{"formula": "AsGaO2S", "sg": "P4mm", "xc": "PBEsol", "volume per atom [Å³ per atom]": 14.1}
{"formula": "Al2 As1 Ga2 N3", "sg": "Pm", "xc": "HSE06", "ΔHf [eV/atom]": -0.61}
{"formula": "InB4P4Sb", "sg": "I-4", "xc": "HLE17", "CBM effective mass [mₑ]": 0.42}
{"formula": "Nb10CoRh", "sg": "C2/m", "xc": "v2-sregTM", "calculated VBM–CBM gap [eV]": 0.00}
{"formula": "Mo8 Nb1 W1", "sg": "P-1", "xc": "r²SCAN", "wavenumber of the lowest-lying optical phonon at the Brillouin zone centre (negative if imaginary) [1/cm]": 143.6}
{"formula": "kagome FeGe", "experiment": "FeGe (P213): volume 12.89 Å³/atom (diffraction)", "xc": "r²SCAN+rVV10", "volume per atom [Å³ per atom]": 14.6}
{"formula": "Cu4 La1 Zn2", "sg": "I4/mmm", "xc": "AM05", "electronic density of states near the Fermi level (within about 0.2 eV) [states/eV per atom]": 0.425}
{"formula": "Bi1 Na7 O6", "sg": "R3", "xc": "GW (G0W0@r²SCAN)", "calculated VBM–CBM gap [eV]": 3.26}
{"formula": "Cd2 S1 Se1", "sg": "P-4m2", "case": "superlattice with 3/3 periodicity", "xc": "r²SCAN+D3(BJ)-ATM", "volume per atom [Å³ per atom]": 26.7}
{"formula": "Bi1 Ga2 S8 Sb1", "sg": "Cmmm", "xc": "PBEsol", "remark": "without LO-TO splitting", "ω_max(Γ) [1/cm]": 344}
{"formula": "Mg1 Pt1 Ti1 Zn1", "sg": "F-43m", "xc": "PET-OMat-S (machine-learned potential)", "volume per atom [Å³ per atom]": 15.9}
{"formula": "F6 Fe1 Fr1", "sg": "R-3m", "case": "cell parameters taken from FrRuF6", "xc": "r²SCAN+rVV10", "magnetic moment per atom [μB per atom]": 0.38}
{"formula": "In3 Nb1 O4", "sg": "Imm2", "xc": "r²SCAN", "ε(0)": 23.8}
{"formula": "Co1 In1 Sc2", "sg": "P4/mmm", "case": "biaxially strained by -0.5% in the (100) plane", "xc": "HSE06", "remark": "without LO-TO splitting", "ω_max(Γ) [1/cm]": 263}
{"formula": "Nb2 S3 Se1", "sg": "Pm", "xc": "rVV10", "electronic density of states near the Fermi level (within about 0.2 eV) [states/eV per atom]": 0.919}
{"formula": "As2 Br1 Ca4 H1", "sg": "R-3m", "xc": "LDA (VWN)", "CBM effective mass [mₑ]": 0.62}